Simulation summary

hexagonal YHTe [P-6m2] by r2SCAN+rVV10 -> cell volume per atom 19.4 Å3/atom
K2ZnPF [P63/mmc] by r2SCAN+rVV10 -> cell volume per atom 21.8 Å3/atom
rhombohedral perovskite NiLaO3 by r2SCAN+U -> cell volume per atom 11.4 Å3/atom [expt.: volume 11.25 Å³/atom (diffraction)]
ScZr2O5Br [Pmmn], no spin by r2SCAN+D4 -> cell volume per atom 13.4 Å3/atom